Simulation summary

With optB88-vdW, we obtain for ordered AuCl0.5Br0.5 (P3m1, #156) a volume of 25.7 Å³ per atom.
With r2SCAN, we obtain for Fe2Ni (Fm-3m, #225) a volume of 13.7 Å³ per atom.
With PBEsol+D3(BJ), we obtain for LiC (Immm, #71) a volume of 10.9 Å³ per atom. Experimentally, it has a volume of 11.99 Å³/atom (diffraction).
With PBE, we obtain for B2 BePd a volume of 11.3 Å³ per atom. In experiments on it, the volume is 11.13 Å³/atom (diffraction).
With vdW-DF2, we obtain for NaAgF2 (P3m1, #156) a volume of 14.8 Å³ per atom.
With EAM (force field), we obtain for AgCuAl3 (Cm, #8) (+2.4% uniaxial strain along [100]) (remark: doubtful: it relaxed to a cell whose proportions differ from the given one's by over 8%) a volume of 16.0 Å³ per atom.
Calculations on Bi4AsO4I (C2/m, #12) (+0.75% uniaxial strain along [001]) with SevenNet-0 (machine-learned potential) yield a volume of 20.7 Å³ per atom.
With r2SCAN, we obtain for Fe7Ir (P-6m2) (at 4 GPa) a volume of 10.4 Å³ per atom.